{"compound": "spinel magnesium scandium selenide", "method": "HSE06", "calculated smallest valence-to-conduction band separation at the same k-point [eV]": 2.03, "calculated electronic band gap Eg with SOC included [eV]": 1.87, "observed": "optical gap 2.3 eV (a weak edge, below a stronger one near 2.8 eV, at 295 K, from a Tauc plot of absorption, on a powder)"}
{"compound": "AlAsCs2S", "space_group": "C2/m", "method": "HSE06+D3", "calculated smallest valence-to-conduction band separation at the same k-point [eV]": 2.99, "calculated electronic band gap Eg with SOC included [eV]": 2.93, "mass density [g/cm³]": 4.19, "energy relative to the most stable decomposition products [meV per atom]": 12}
{"compound": "TiSnF8", "space_group": "Cmmm", "method": "HSE06", "calculated smallest valence-to-conduction band separation at the same k-point [eV]": 5.97, "calculated electronic band gap Eg with SOC included [eV]": 5.95}
{"compound": "AuCs3I2", "space_group": "P-3m1", "method": "r2SCAN+rVV10", "calculated smallest valence-to-conduction band separation at the same k-point [eV]": 3.60}
{"compound": "HfRe2N6", "space_group": "C2/c", "method": "HSE06", "calculated smallest valence-to-conduction band separation at the same k-point [eV]": 2.08, "calculated electronic band gap Eg with SOC included [eV]": 1.83}
{"compound": "Y5Mo2O12", "space_group": "C2/m", "method": "HSE06", "calculated smallest valence-to-conduction band separation at the same k-point [eV]": 1.37}
{"compound": "Ga2O3", "space_group": "P63/mmc", "method": "HSE06", "calculated smallest valence-to-conduction band separation at the same k-point [eV]": 3.94, "calculated electronic band gap Eg with SOC included [eV]": 3.94, "observed": "Ga2O3 (C2/m): band gap 4.9 eV (bulk); Ga2O3 (β, C2/m): smallest direct gap 4.9 eV (ARPES)"}
{"compound": "AlTe", "space_group": "P63/mmc", "method": "HSE06", "calculated smallest valence-to-conduction band separation at the same k-point [eV]": 2.53}
{"compound": "tungsten dinitride", "space_group": "P6_422", "method": "HSE06", "calculated smallest valence-to-conduction band separation at the same k-point [eV]": 1.80}
{"compound": "ordered In0.5Ga0.5As", "space_group": "I-42d", "method": "HSE06", "calculated smallest valence-to-conduction band separation at the same k-point [eV]": 0.86, "calculated electronic band gap Eg with SOC included [eV]": 0.75, "observed": "In0.5Ga0.5As (alloy, F-43m): band gap 0.72 eV (polycrystal, 300 K, direct, n = 5e16 to 2.5e18 cm-3, photoconductivity), band gap 0.75 eV"}
{"compound": "Lu2Ge2O7", "space_group": "P21", "method": "HSE06", "calculated smallest valence-to-conduction band separation at the same k-point [eV]": 4.50, "calculated electronic band gap Eg with SOC included [eV]": 4.46}
{"compound": "P4Si3", "space_group": "I-42m", "method": "HSE06", "calculated smallest valence-to-conduction band separation at the same k-point [eV]": 1.28}